Calculated properties

In2GaAlSb3P in Cm
functional: DFT-PBEsol
cell volume per atom: 29 Å³/atom

CPSb2Ta4 in P-3m1, trigonal
functional: DFT-HSE06
lowest optical-branch frequency at the BZ center (negative for an imaginary mode): 58.73 cm-1

CsKZrF6 in P312
functional: MS-PBEl
heat of formation: -3.4 eV/atom

AgCa2Cd in P4/mmm, tetragonal
functional: DFT-PBEsol
cell volume per atom: 25 Å³/atom

FrCs3Br4 in Cmmm, -2.25% biaxial strain in the (010) plane, other dimensions held
functional: DFT-PBEsol
lowest optical-branch frequency at the BZ center (negative for an imaginary mode): 21.42 cm-1
relative permittivity εr (electronic contribution, averaged over directions): 2.757
zero-frequency electronic refractive index (directional average): 1.660

HgMg3Te4 in Amm2, +1% uniaxial strain along [001]
functional: DFT-PBEsol
cell volume per atom: 34 Å³/atom

Cd3Se2Te3Zn2 in Imm2, orthorhombic
functional: DFT-r2SCAN
remark: without LO-TO splitting
highest-frequency Γ mode without LO–TO splitting: 196 cm-1

C in Fd-3m, -2.4% biaxial strain in the (110) plane
functional: DFT-PBEsol
lowest optical-branch frequency at the BZ center (negative for an imaginary mode): 1329 cm-1
mean phonon thermal conductivity κph at a temperature of 300 K: 2877 W/mK
directionally averaged lattice thermal conductivity at 300 K without isotope scattering: 3860 W/mK
lab value: unstrained C (diamond, Fd-3m): thermal conductivity 2000 W/(m K) (293 K)

ZrNbW2Ge2 in P4mm
functional: r²SCAN+SOC
cell volume per atom: 17 Å³/atom

AsGa4In3P6 in R3m, rhombohedral
functional: DFT-r2SCAN
remark: without LO-TO splitting
highest-frequency Γ mode without LO–TO splitting: 380 cm-1

MoO6RbTe in P312, trigonal, -0.5% strain applied along the [0001] axis
functional: OFR2
DOS near EF (about ±0.2 eV): 0.195 states/eV per atom

As2Bi4Se3 in P-3m1, trigonal
functional: DSH
calculated Eg: 0.6 eV

As4BeSn2Zn in I-4, tetragonal
functional: DFT-HSE06
calculated Eg: 1.1 eV

PSbZn in I212121, orthorhombic
functional: DFT (LDA)
lowest optical-branch frequency at the BZ center (negative for an imaginary mode): 67.11 cm-1

Nb3W5 in Im-3m, cubic
functional: DFT-PBEsol
bulk resistivity at room temperature: 4 μΩ-cm

FeCo4Mn in P3m1
functional: TASK
calculated Eg: 0.0 eV

FeGaMnPt in F-43m, cubic
functional: DFT-HSE06
remark: doubtful
cell volume per atom: 14 Å³/atom

TiMoAl in P63/mmc
functional: HISS
DOS near EF (about ±0.2 eV): 0.342 states/eV per atom

InScTe3 in Cmc21, orthorhombic
functional: r²SCAN+D3(BJ)
calculated lowest direct band-gap energy E_dir: 0.863 eV

CaMg2Se3 in Immm, orthorhombic, at the lattice parameters of CaMg2S3
functional: HSEsol
calculated lowest direct band-gap energy E_dir: 3.714 eV

BiIn3S2Te4 in R3m, rhombohedral
functional: rVV10
heat of formation: -0.3 eV/atom

AgBr3Pb in Pm, monoclinic
functional: DFT-r2SCAN
remark: doubtful
electron band mass: 0.42 mₑ

Al2Ru in I4/mmm, tetragonal
functional: DFT-PBEsol
remark: doubtful: it relaxed to a cell whose proportions differ from the given one's by over 8%
cell volume per atom: 14 Å³/atom

GaS in R3m, +3% biaxial strain in the (0001) plane
functional: r²SCAN+D3(BJ)
calculated lowest direct band-gap energy E_dir: 1.475 eV
lab value: unstrained GaS (P63/mmc): smallest direct gap 2.79 eV (powder, diffuse reflectance)